DFT results

ScSb₃STe₅ (R3m) was studied in PBE+D3(BJ), where its ρ equals 6.160 g/cm³, its avg. NN distance rNN equals 2.910 angstrom, its unit cell dimension a equals 4.152 angstrom, its unit-cell parameter c equals 58.51 angstrom and its average distance from the Sc site to its 6 nearest neighbors equals 2.922 angstrom.
Within r2SCAN, PbCa₃ (Pm-3m) ((110)-plane biaxial strain: -1%) is found to have a ρ of 4.304 g/cm³, an avg. NN distance rNN of 3.533 angstrom, a shortest Ca–X distance (X in the first shell) of 3.533 angstrom, a longest Ca bond length in the first coordination shell of 3.579 angstrom and a strain along the (110) plane normal of 0.289 %.
Within PBE, PdFeMn (I4mm) is found to have a ρ of 9.189 g/cm³, an avg. NN distance rNN of 2.575 angstrom, a unit cell dimension a of 2.647 angstrom, a unit-cell parameter c of 11.20 angstrom and an average distance from the Pd site to its 12 nearest neighbors of 2.681 angstrom.
Bi4Ti3O12 (C2/m) was studied in PBE, where its ρ equals 7.620 g/cm³, its avg. NN distance rNN equals 2.000 angstrom, its unit cell dimension a equals 5.548 angstrom, its unit cell dimension b equals 5.449 angstrom, its unit-cell parameter c equals 16.99 angstrom and its lattice parameter β (conventional cell) equals 96.22 degrees. As measured, Bi4Ti3O12 (phase not stated) has a density of 7.85 g/cm³ (298 K, orthorhombic crystals).
SnGe₂Se₃ (I4/mmm) was studied in PBE, where its ρ equals 5.656 g/cm³, its avg. NN distance rNN equals 2.788 angstrom, its unit cell dimension a equals 4.107 angstrom, its unit-cell parameter c equals 17.44 angstrom and its average distance from the Se site to its 6 nearest neighbors equals 2.905 angstrom.
Within PBE, hafnium titanate (P2₁/m) is found to have a ρ of 7.327 g/cm³, an avg. NN distance rNN of 1.985 angstrom, a unit cell dimension a of 5.330 angstrom, a unit cell dimension b of 3.415 angstrom, a unit-cell parameter c of 7.442 angstrom and a lattice parameter β (conventional cell) of 103.7 degrees. In the lab, HfTiO4 (Pbcn) shows a density of 7.21 g/cm³.
bismuth monotelluride (Fm-3m) was studied in PBEsol, where its ρ equals 8.552 g/cm³, its avg. NN distance rNN equals 3.197 angstrom, its unit cell dimension a equals 6.394 angstrom and its average distance from the Bi site to its 6 nearest neighbors equals 3.197 angstrom. Measurements on it find a = 6.47 Å (halite, 298 K). Measurements on BiTe (tsumoite, P-3m1) find a density of 8.23 g/cm³ (calculated from X-ray cell).
VO₂Br (P4/mmm) was studied in PBE, where its ρ equals 3.949 g/cm³, its avg. NN distance rNN equals 2.011 angstrom, its unit cell dimension a equals 3.645 angstrom, its unit-cell parameter c equals 5.153 angstrom and its average distance from the V site to its 4 nearest neighbors equals 1.823 angstrom.
Within PBE, LaBiFe2O6 (R3) is found to have a ρ of 7.334 g/cm³, an avg. NN distance rNN of 2.049 angstrom, a unit cell dimension a of 5.619 angstrom, a unit-cell parameter c of 13.80 angstrom and an average distance from the La site to its 6 nearest neighbors of 2.505 angstrom.
Within PBE+D3(BJ), hafnium(IV) telluride (P-3m1) is found to have a ρ of 8.371 g/cm³, an avg. NN distance rNN of 2.873 angstrom, a unit cell dimension a of 3.888 angstrom, a unit-cell parameter c of 6.572 angstrom and an average distance from the Te site to its 3 nearest neighbors of 2.873 angstrom. When it is measured, a = 3.95, c = 6.69 Å (1T).
GaAlN₂ (R3m) was studied in PBEsol, where its ρ equals 4.731 g/cm³, its avg. NN distance rNN equals 1.906 angstrom, its unit cell dimension a equals 3.140 angstrom, its unit-cell parameter c equals 15.38 angstrom and its mean first-shell distance at the Ga site equals 1.937 angstrom.
Ga₉ScLu₂ (P-3m1) was studied in PBE, where its ρ equals 7.679 g/cm³, its avg. NN distance rNN equals 2.939 angstrom, its unit cell dimension a equals 5.914 angstrom, its unit-cell parameter c equals 7.299 angstrom and its average distance from the Ga site to its 12 nearest neighbors equals 2.965 angstrom.
HfZrN2 (Pmmn) was studied in PBEsol, where its ρ equals 10.68 g/cm³ and its avg. NN distance rNN equals 2.249 angstrom.
Within PBE, niobium monophosphide (P-6m2) is found to have a ρ of 6.407 g/cm³, an avg. NN distance rNN of 2.547 angstrom, a unit cell dimension a of 3.332 angstrom, a unit-cell parameter c of 3.340 angstrom and an average distance from the Nb site to its 6 nearest neighbors of 2.547 angstrom. Experiment gives NbP (tetragonal, I41md) a density of 6.5 g/cm³ (298 K).
Within PBE, NbTaC₂ (P-6m2) is found to have a ρ of 11.01 g/cm³, an avg. NN distance rNN of 2.240 angstrom, a unit cell dimension a of 3.111 angstrom, a unit-cell parameter c of 5.358 angstrom and an average distance from the C site to its 6 nearest neighbors of 2.241 angstrom.
Within PBEsol, TiTaCu2 (Pmmm) is found to have a ρ of 10.47 g/cm³, an avg. NN distance rNN of 2.672 angstrom, a unit cell dimension a of 2.743 angstrom, a unit cell dimension b of 3.822 angstrom, a unit-cell parameter c of 5.384 angstrom and an average distance from the Cu site to its 12 nearest neighbors of 2.713 angstrom.
Na6CSe (P-6m2) was studied in PBEsol, where its ρ equals 2.125 g/cm³, its avg. NN distance rNN equals 2.658 angstrom, its unit cell dimension a equals 4.862 angstrom, its unit-cell parameter c equals 8.741 angstrom and its mean first-shell distance at the Na site equals 2.865 angstrom.
Within PBE, NiCoSi₂P₂ (R3m) is found to have a ρ of 4.879 g/cm³, an avg. NN distance rNN of 2.324 angstrom, a unit cell dimension a of 3.935 angstrom, a unit-cell parameter c of 17.95 angstrom and an average distance from the P site to its 10 nearest neighbors of 2.577 angstrom.
Nb₂HfBa₃O₉ (P4/mmm) was studied in PBE, where its ρ equals 7.110 g/cm³, its avg. NN distance rNN equals 2.241 angstrom, its unit cell dimension a equals 4.148 angstrom, its unit-cell parameter c equals 12.49 angstrom and its average distance from the Nb site to its 6 nearest neighbors equals 2.071 angstrom.
Within PBE, δ-titanium dihydride (Fm-3m) ((110)-plane biaxial strain: -1.5%) is found to have a ρ of 3.841 g/cm³, an avg. NN distance rNN of 1.901 angstrom, a shortest Ti–X distance (X in the first shell) of 1.901 angstrom, a longest Ti bond length in the first coordination shell of 1.928 angstrom and a strain along the (110) plane normal of 2.777 %. When unstrained TiH2 (fcc, Fm-3m) is measured, the density is 3.752 g/cm³.
Within LDA, Ru₂AsS (Pmm2) is found to have a ρ of 8.774 g/cm³, an avg. NN distance rNN of 2.373 angstrom, a unit cell dimension a of 2.855 angstrom, a unit cell dimension b of 3.499 angstrom, a unit-cell parameter c of 5.856 angstrom and an average distance from the As site to its 6 nearest neighbors of 2.606 angstrom.
WTaC₂ (P4/mmm) was studied in PBEsol, where its ρ equals 15.22 g/cm³, its avg. NN distance rNN equals 2.194 angstrom, its unit cell dimension a equals 3.103 angstrom, its unit-cell parameter c equals 4.407 angstrom and its average distance from the W site to its 6 nearest neighbors equals 2.197 angstrom.
Within r2SCAN, Pb3Si7 (I-4m2) is found to have a ρ of 5.306 g/cm³, an avg. NN distance rNN of 2.523 angstrom, a unit cell dimension a of 3.780 angstrom, a unit-cell parameter c of 35.85 angstrom and an average distance from the Pb site to its 4 nearest neighbors of 3.185 angstrom.
Within rev-vdW-DF2, H (P63/mmc) is found to have a ρ of 0.135 g/cm³, an avg. NN distance rNN of 0.751 angstrom and a shortest interatomic distance involving H of 0.751 angstrom. As measured, H2 (solid, P63/mmc) has a density of 89 kg/m³ (solid just below freezing point).
Within PBE, VW₂N₃ (Pmn2₁) is found to have a ρ of 12.96 g/cm³, an avg. NN distance rNN of 2.139 angstrom, a unit cell dimension a of 2.848 angstrom, a unit cell dimension b of 8.417 angstrom, a unit-cell parameter c of 4.922 angstrom and an average distance from the W site to its 6 nearest neighbors of 2.166 angstrom.
Within PBE, bcc nickel is found to have a ρ of 8.889 g/cm³, an avg. NN distance rNN of 2.424 angstrom, a unit cell dimension a of 2.799 angstrom and an average distance from the Ni site to its 8 nearest neighbors of 2.424 angstrom. Experiment gives Ni (Im-3m) a = 2.82 Å (film, 3.5 nm, grazing-angle XRD). Experiment gives Ni (fcc, Fm-3m) a density of 8.9 g/cm³ (298 K).
TaSiCSn (R3m) was studied in rev-vdW-DF2, where its ρ equals 8.670 g/cm³, its avg. NN distance rNN equals 2.159 angstrom, its unit cell dimension a equals 3.081 angstrom, its unit-cell parameter c equals 23.75 angstrom and its average distance from the Ta site to its 7 nearest neighbors equals 2.982 angstrom.
Within PBEsol, Mn₂SeSO₈ (Amm2) is found to have a ρ of 3.861 g/cm³, an avg. NN distance rNN of 1.656 angstrom, a unit cell dimension a of 6.748 angstrom, a unit cell dimension b of 5.442 angstrom, a unit-cell parameter c of 8.173 angstrom and an average distance from the Mn site to its 6 nearest neighbors of 2.170 angstrom.
Sr2Co2O5 (P4/mmm) (spins alternating (100) planes) was studied in PBE, where its ρ equals 5.426 g/cm³ and its avg. NN distance rNN equals 2.015 angstrom.
Within PBE, AlBN₂ (P3m1) is found to have a ρ of 3.267 g/cm³, an avg. NN distance rNN of 1.649 angstrom, a unit cell dimension a of 2.871 angstrom, a unit-cell parameter c of 4.687 angstrom and an average distance from the B site to its 4 nearest neighbors of 1.687 angstrom.
silver aluminum oxide (P3m1) was studied in LDA, where its ρ equals 5.853 g/cm³, its avg. NN distance rNN equals 1.852 angstrom, its unit cell dimension a equals 3.004 angstrom, its unit-cell parameter c equals 6.056 angstrom and its average distance from the Al site to its 4 nearest neighbors equals 1.795 angstrom.
Within PBEsol, delafossite CuGaO2 (R-3m) is found to have a ρ of 6.271 g/cm³, an avg. NN distance rNN of 1.882 angstrom, a unit cell dimension a of 2.974 angstrom, a unit-cell parameter c of 17.14 angstrom and an average distance from the Ga site to its 6 nearest neighbors of 1.993 angstrom. Experimentally, it has a density of 6.034 g/cm³ (X-ray) and a = 2.98 Å (delafossite).